First-principles data

According to GGA-PBEsol, AlGaP2Se8 (space group C2) (remark: without LO-TO splitting) has a top zone-centre optical mode of 441 cm^-1.

According to MACE-MPA-0 (machine-learned potential), BaSnPb2O6 (space group P4/mmm) (remark: without LO-TO splitting) has a top zone-centre optical mode of 646 cm^-1.

At the MACE-MPA-0 (machine-learned potential) level, Mn6AgZnN2 (space group P4/mmm) (remark: without LO-TO splitting) shows a top zone-centre optical mode of 573 cm^-1.

At the MACE-MPA-0+D3(BJ) (machine-learned potential) level, ordered Cd0.5Zn0.5S0.5Se0.5 (space group R3m) (remark: without LO-TO splitting) shows a top zone-centre optical mode of 293 cm^-1.

At the MACE-MPA-0 (machine-learned potential) level, Ba3Sc2O6 (space group I4/mmm) (remark: without LO-TO splitting) shows a top zone-centre optical mode of 613 cm^-1.

According to MACE-MPA-0 (machine-learned potential), CdHgPBr (space group Pmm2) (+1.5% [010] uniaxial strain, lateral dimensions fixed) (remark: without LO-TO splitting) has a top zone-centre optical mode of 350 cm^-1.

At the PET-OMAD-S (machine-learned potential) level, rock-salt ZrN (space group Fm-3m) (+3% biaxial strain in the (001) plane) (remark: without LO-TO splitting) shows a top zone-centre optical mode of 513 cm^-1.

According to PBEsol+D3, 1T-tin(IV) sulfide (+1% axial strain in the [1-100] direction) (remark: without LO-TO splitting) has a top zone-centre optical mode of 336 cm^-1. Measurements on unstrained SnS2 (P-3m1) find a highest zone-centre phonon of 339 cm⁻¹ (single crystal, room-temperature far-infrared reflectivity).

According to r²SCAN, Ga2YN3 (space group Immm) (remark: without LO-TO splitting) has a top zone-centre optical mode of 613 cm^-1.

At the EAM (force field) level, AgCuAl2 (space group P2/m) ((001) in-plane biaxial strain of -1.2%) (remark: doubtful: it relaxed to a cell whose proportions differ from the given one's by over 8%; without LO-TO splitting) shows a top zone-centre optical mode of 317 cm^-1.

At the PBE+D3(BJ) level, cubic cerium(IV) oxide (+2% [110] uniaxial strain, lateral dimensions fixed) (remark: without LO-TO splitting) shows a top zone-centre optical mode of 411 cm^-1. Experiment gives unstrained CeO2 (cubic fluorite, Fm-3m) a highest zone-centre phonon of 464 cm⁻¹ (ceramic, 300 K, Raman scattering).

According to GGA-PBE, InAlN2 (space group P3m1) (+1% biaxial strain in the (0001) plane) (remark: without LO-TO splitting) has a top zone-centre optical mode of 680 cm^-1.